First-principles data

| formula | symmetry | method | remark | ΔHf [eV atom⁻¹] | measured |
|---|---|---|---|---|---|
| Al3CuRu2 | Cmmm | DFT-PBEsol | - | -0.60 | - |
| Al2CuNi3 | P4/mmm | MACE-MPA-0 (machine-learned potential) | - | -0.46 | - |
| BiSBr | P3m1 | DFT (LDA) | doubtful: it includes the strain energy of another functional's geometry | -0.70 | BiSBr (Pnma): formation enthalpy = -168.2 kJ/mol (powder, 298 K, decomposition pressure measurements) |
| In2CuAu | Amm2 | MS-B86bl | doubtful: it includes the strain energy of another functional's geometry | -0.04 | - |
| ordered Si0.2Ge0.8 | R3m | hybrid DFT (HSE06) | doubtful: it includes the strain energy of another functional's geometry | 0.01 | - |
| GeBiTe3 | P-31m | rVV10 | - | -0.14 | - |
| SiAsS | P-1 | rVV10 | - | -0.33 | - |
| Ga3In2N3As2 | R3m | r²SCAN+D3(BJ)-ATM+SOC | - | -0.10 | - |
| ScGa4AlP6 | P3m1 | DFT (r2SCAN) | - | -0.64 | - |
| Cu2Ga2Sn | P-3m1 | DFT (r2SCAN) | - | 0.08 | - |
| C40 VSi2 | P6222 | RPA@r²SCAN | - | -0.40 | formation enthalpy = -125.52 kJ/mol, or -0.43364 eV/atom (298 K) |
| anatase-type SnO2 | I41/amd | SevenNet-l3i5 (machine-learned potential) | - | -1.58 | SnO2 (tetragonal, P42/mnm): formation enthalpy = -580.7 kJ/mol (298 K) |
| In4PN2Sb | P-4m2 | DFT (LDA) | - | 0.05 | - |
| InAg3Sr2 | Cm | DFT (r2SCAN) | - | -0.35 | - |
| Pt2TaS2Se4 | P3m1 | rev-vdW-DF2 | doubtful: it includes the strain energy of another functional's geometry | -0.56 | - |
| Mo3TiS5Se3 | P3m1 | r²SCAN+rVV10 | - | -0.86 | - |
| Ir2AsPO8 | Imm2 | DFT-PBEsol | doubtful | -1.09 | - |
| Pb7SnSi4 | P1 | WC | doubtful: it includes the strain energy of another functional's geometry | 0.25 | - |
| BiSc6Sb2S3 | C2/m | AM05 | - | -1.39 | - |
| Mg4Te2SSe | Pmm2 | DFT-PBEsol | - | -1.03 | - |
| MnSrAs | P4/nmm | r²SCAN+D3(BJ) | not the ground state; doubtful: it relaxed to a cell whose proportions differ from the given one's by over 8% | -0.79 | - |
| ordered Mg0.25Zn0.75Te | Pmm2 | DFT-PBEsol | - | -0.49 | - |
| NiLaN | P42/mmc | MACE-MPA-0 (machine-learned potential) | - | -0.89 | - |
| Nb3AsP2 | Fdd2 | GAM | - | -0.55 | - |
| ordered Ga0.5Al0.5P0.75Sb0.25 | C2 | r²SCAN+D3(BJ) | doubtful: it includes the strain energy of another functional's geometry | -0.47 | - |
| ordered Al0.5Ga0.5As0.5Sb0.5 | Cc | hybrid DFT (HSE06) | - | -0.39 | - |
| MgK2BrClI2 | Immm | SevenNet-0 (machine-learned potential) | - | -1.67 | - |
| CuMgO2 | P4/mmm | OFR2 | - | -1.45 | - |
| InLaF6 | Fm-3m | SevenNet-l3i5 (machine-learned potential) | - | -3.36 | - |
| MgSc2InN | P4/mmm | DFT (LDA) | - | -1.12 | - |
| Ru2GeSb | Pmc21 | hybrid DFT (HSE06) | doubtful: it includes the strain energy of another functional's geometry | -0.33 | - |
| InRhHf4 | P4/mmm | hybrid DFT (HSE06) | - | -0.48 | - |